[r2SCAN] tetragonal Sr4Au2N [I4/mmm]: lattice constant a = 5.107 Å, lattice constant c = 15.82 Å
[r2SCAN] trigonal CdHgZnSe3 [P3m1], Zn-site Ga (site 1 of 2), 1 out of 6: lattice constant a = 4.261 Å, lattice constant c = 20.88 Å, mean distance from the doped site to its 4 nearest neighbours = 2.588 Å, change in volume per atom = 1.121 %
[r2SCAN] Ca2MgCu3Sn4 [C222], Li substituting for Ca, 1 in 6: lattice constant a = 6.173 Å, lattice constant b = 6.176 Å, lattice constant c = 11.56 Å, mean distance from the doped site to its 16 nearest neighbours = 3.479 Å, change in volume per atom = -0.406 %
[r2SCAN+D3(BJ)] TiPt3S8 [P-3m1], Sb substituting for Pt (site 1 of 2), 1 in 12: lattice constant a = 3.519 Å, lattice constant c = 21.49 Å, mean distance from the doped site to its 6 nearest neighbours = 2.534 Å, change in volume per atom = 1.385 %
[r2SCAN] rhombohedral ordered In0.5Al0.5N [R3m]: lattice constant a = 3.302 Å, lattice constant c = 32.88 Å
[HSE06] Ba2ZnO3 [C2/c], Pt substituting for Zn, 1 in 4: lattice constant a = 5.795 Å, lattice constant b = 11.47 Å, lattice constant c = 12.74 Å, mean distance from the doped site to its 4 nearest neighbours = 2.076 Å, change in volume per atom = 0.807 %
[PBEsol] trigonal Co3Ag2 [P3m1]: lattice constant a = 2.645 Å, lattice constant c = 21.54 Å
[r2SCAN+D3(BJ)] 1T-titanium disulfide, Ti-site La, 1 out of 9: lattice constant a = 3.489 Å, mean distance from the doped site to its 6 nearest neighbours = 2.861 Å, change in volume per atom = 3.262 %
[r2SCAN] Sc2PdZn5 [P21/m], Y substituting for Sc (10-fold site), 1 in 8: lattice constant a = 3.599 Å, lattice constant b = 9.062 Å, lattice constant c = 8.511 Å, mean distance from the doped site to its 10 nearest neighbours = 2.945 Å, change in volume per atom = 1.557 %
[r2SCAN] Ta2W3TiC6 [P4mm], V substituting for Ta (site 2 of 2), 1 in 8: lattice constant a = 3.096 Å, lattice constant c = 13.14 Å, mean distance from the doped site to its 6 nearest neighbours = 2.157 Å, change in volume per atom = -0.741 %
[r2SCAN] Y2AgSn [P4/mmm]: lattice constant a = 5.047 Å, lattice constant c = 3.978 Å
[r2SCAN] trigonal Ta3MoC2 [P3m1], C-site B (next to 3 Mo and 3 Ta), 1 out of 8: lattice constant a = 3.108 Å, lattice constant c = 9.736 Å, mean distance from the doped site to its 6 nearest neighbours = 2.183 Å, change in volume per atom = 0.535 %
[PBEsol] tetragonal MgTmSn [I4/mmm]: lattice constant a = 4.370 Å, lattice constant c = 15.97 Å, density = 6.792 g/cm³, mean distance to the nearest neighbour = 3.070 Å, shortest distance between two atoms = 3.031 Å [measured: a = 4.332, c = 15.718 Å (powder X-ray diffraction)]
[r2SCAN] trigonal NbVInC [P-3m1], Nb-site Ta, 1 out of 8: lattice constant a = 3.116 Å, lattice constant c = 13.89 Å, mean distance from the doped site to its 3 nearest neighbours = 2.157 Å, change in volume per atom = -0.115 %
[r2SCAN] monoclinic Cd2Zn2Se3Te [C2], Zn-site Ga, x_Ga = 12.5%: lattice constant a = 13.33 Å, lattice constant b = 6.060 Å, lattice constant c = 6.066 Å, mean distance from the doped site to its 4 nearest neighbours = 2.583 Å, change in volume per atom = 1.312 %
[PBEsol] Rb2LiCrI6, (10-10) film, about 14 Å thick (on the ordered crystal's own axes): lattice constant a = 6.874 Å, lattice constant b = 7.878 Å, mean distance to the nearest neighbour = 2.917 Å, height between the outermost atoms = 11.25 Å
[r2SCAN] orthorhombic ordered InP0.875As0.125 [Amm2]: lattice constant a = 4.195 Å, lattice constant b = 8.391 Å, lattice constant c = 23.69 Å
[r2SCAN] alpha-tungsten trioxide [P4/ncc], W-site Ni, x_Ni = 25%: lattice constant a = 5.142 Å, lattice constant c = 7.769 Å, mean distance from the doped site to its 5 nearest neighbours = 1.841 Å, change in volume per atom = -5.175 %
[HSE06] orthorhombic K3HWOS4 [Pmn21], S-site Se (site 2 of 3), 1 out of 16: lattice constant a = 9.724 Å, lattice constant b = 6.507 Å, lattice constant c = 8.254 Å, mean distance from the doped site to its nearest neighbour = 1.470 Å, change in volume per atom = 0.968 %
[r2SCAN] Tl2PtCl4Br2 [I4/mmm], Bi substituting for Pt, 1 in 4: lattice constant a = 7.108 Å, lattice constant c = 10.15 Å, mean distance from the doped site to its 6 nearest neighbours = 2.669 Å, change in volume per atom = 1.972 %
[r2SCAN] D019 WIr3: lattice constant a = 5.510 Å, lattice constant c = 4.396 Å [measured: a = 5.499, c = 4.394 Å (powder, time-of-flight neutron diffraction)]
[r2SCAN] monoclinic La6CO5 [C2/m]: lattice constant a = 6.379 Å, lattice constant b = 11.06 Å, lattice constant c = 6.394 Å, density = 7.231 g/cm³, mean distance to the nearest neighbour = 2.583 Å, β of the conventional cell = 109.6 °
[PBEsol] Ta2NbFe8Ga [P3m1] (remark: doubtful): lattice constant a = 4.681 Å, lattice constant c = 7.734 Å
[r2SCAN] orthorhombic Pd3Bi [Pmma]: lattice constant a = 9.476 Å, lattice constant b = 5.801 Å, lattice constant c = 5.027 Å, density = 12.70 g/cm³, mean distance to the nearest neighbour = 2.867 Å, shortest distance between two atoms = 2.850 Å [measured: a = 9.393, b = 5.752, c = 4.954 Å (cell quoted from ICSD entry 58839, on the paper's own axes)]
[HSE06] orthorhombic PbCd3Se3Te [Pmm2]: lattice constant a = 4.489 Å, lattice constant b = 9.167 Å, lattice constant c = 6.449 Å
[r2SCAN] rhombohedral Al3B4N7 [R3m], N-site C (site 5 of 7), x_C = 4.76%: lattice constant a = 2.815 Å, lattice constant c = 48.53 Å, mean distance from the doped site to its nearest neighbour = 1.536 Å, change in volume per atom = 0.706 %
[r2SCAN] MgYCu [Pbcm], In substituting for Mg, 1 in 8: lattice constant a = 5.430 Å, lattice constant b = 8.193 Å, lattice constant c = 5.717 Å, mean distance from the doped site to its 6 nearest neighbours = 2.873 Å, change in volume per atom = -0.184 %
[r2SCAN] monoclinic RhIr2Te6 [C2/m], Te-site Bi (next to 3 Ir), x_Bi = 4.17%: lattice constant a = 20.05 Å, lattice constant b = 4.035 Å, lattice constant c = 5.410 Å, mean distance from the doped site to its 3 nearest neighbours = 2.802 Å, change in volume per atom = 0.298 %
[r2SCAN] orthorhombic Ba2MgGa4Al3 [C222]: lattice constant a = 6.459 Å, lattice constant b = 6.503 Å, lattice constant c = 11.13 Å
[r2SCAN] CaMg2Cu4 [I4/mmm]: lattice constant a = 6.600 Å, lattice constant c = 5.407 Å, density = 4.835 g/cm³, mean distance to the nearest neighbour = 2.580 Å, shortest distance between two atoms = 2.426 Å
[r2SCAN] tetragonal RbLaMo2O8 [P4/nnc], Rb-site Ba, 1 out of 4: lattice constant a = 6.253 Å, lattice constant c = 9.824 Å, mean distance from the doped site to its 8 nearest neighbours = 2.818 Å, change in volume per atom = -2.546 %
[r2SCAN] cubic Sc2RuCo [Fm-3m], Co-site Al, 1 out of 8: lattice constant a = 6.331 Å, mean distance from the doped site to its 8 nearest neighbours = 2.829 Å, change in volume per atom = 1.576 %